First-principles data

| Compound | Space group | System | Functional | Remark | Result | lab value |
|---|---|---|---|---|---|---|
| ordered PdGe0.25Si0.75 | No. 146 | - | SevenNet-l3i5 (machine-learned potential) | - | second-order elastic constant C44 8.09 GPa | - |
| ordered W0.75Mo0.25Si2 | No. 12 | - | PET-OMat-S (machine-learned potential) | without LO-TO splitting | ω_max(Γ) 430 1/cm | - |
| fcc cobalt | - | - | MEAM (force field) | - | Θ_D (elastic) 472.1 K | Debye temperature = 410 K (cubic) |
| K3Cu3As2 | No. 166 | -1.5% (0001) biaxial strain | r2SCAN | - | electron effective mass m* 0.35 m_e | - |
| cubic potassium hexafluorosilicate | - | - | PBE | doubtful | min. optical phonon freq. at Γ (imag. as negative) 26.23 1/cm | - |
| Co2NiCu | No. 25 | -2.4% (001) biaxial strain | PBEsol | - | longest Ni–X distance (X = first-shell neighbor) 2.489 Å; out-of-plane strain ε_⊥ for the (001) orientation 2.259 % | - |
| ω-zirconium | - | - | PBE | - | mass per unit volume 6.551 g/cm^3; ⟨d_NN⟩ 2.991 Å; a-axis lattice constant 5.043 Å; lattice parameter c 3.149 Å; average distance from the Zr site to its first coordination shell 3.217 Å | density = 6.59 g/cm³ (ω), a = 5.036, c = 3.109 Å (ω (hexagonal), metastable after pressure release) |
| cubic SrTiO3 | Pm-3m | +2.25% uniaxial strain along [111] | PBE | - | theoretical energy gap 1.79 eV | unstrained SrTiO3 (perovskite, Pm-3m): band gap = 3.27 eV |
| ordered Ge0.1Si0.9 | No. 44 | - | Tersoff (force field) | - | G_H 52.69 GPa; polycrystalline Young's modulus (Hill) 133.5 GPa; Poisson's ratio (Voigt–Reuss–Hill average) 0.267; H_V (empirical estimate) 7.956 GPa; polycrystalline P-wave velocity 7.883 km s⁻¹; shear sound speed (polycrystalline) 4.446 km s⁻¹ | - |
| ordered Hf0.5Zr0.5NCl | - | atomically thin sheet | LDA | - | IP 6.77 eV | - |
| RbZn4As3 | No. 123 | +1.6% strain applied along the [110] axis | PBEsol+D3(BJ) | - | elastic strain energy 0.778 meV per atom; uniaxial stress (+ tensile, − compressive) 0.796 GPa | - |
| CdZn2SeTe2 | P3m1 | - | PBE | - | average volume per atom 29.4 Å3/atom | - |
| tungsten disulfide | - | atomically thin sheet | PBE | - | a-axis lattice constant 3.187 Å; ⟨d_NN⟩ 2.420 Å; vertical distance between the top and bottom atoms 3.143 Å | - |
| Pb3HfTi2O9 | No. 65 | 4 GPa | r²SCAN+rVV10 | doubtful | harmonic mean of the directional hole effective masses 0.471 m_e | - |
| ordered AlP0.5Sb0.5 | No. 160 | -3% strain applied along the [0001] axis | PBE | - | theoretical energy gap 0.38 eV | - |
| CuSnO2 | - | sheet, -1% uniaxial strain along a shortest lattice vector | PBEsol | doubtful | workfunction 5.15 eV | - |